Computed values

[SevenNet-l3i5 (machine-learned potential)] KBiO3 (potassium bismuthate) (Pn-3), neutral missing K atom (3-fold site), 60-atom cell, from the pure elements: E_form = 3.82 eV
[HSE03] AgCrP2S6 (silver chromium thiophosphate) (P2/c), two-dimensional (2D) nanosheet, 2 layers (remark: not the ground state): computed band gap = 1.98 eV; vs measured: bulk AgCrP2S6 (P2/c): optical gap = 1.32 eV (300 K, absorption onset from transmission and reflection)
[r²SCAN] MoWSi3C5 (Cm): average volume per atom = 11.5 Å3/atom
[HSE06] Co4 Cu1 Sc5 (110) surface (P4/mmm), 8.7 Å film: computed band gap = 0.00 eV